DFT results

PBE run on KCo2Se2 [I4/mmm] finished: mean atomic volume = 20.1 Å^3/atom
r2SCAN run on SrAg2Sn2 [I4/mmm] finished: mean atomic volume = 25.7 Å^3/atom [observed: volume = 25.58 Å³/atom (diffraction)]
r2SCAN run on Ca3SnS4 [Pmn21] finished: mean atomic volume = 23.8 Å^3/atom
r2SCAN+U run on Sr2Co2O5 [Pbam] finished: mean atomic volume = 12.6 Å^3/atom [observed: Sr2Co2O5 (Ima2): volume = 13.36 Å³/atom (diffraction)]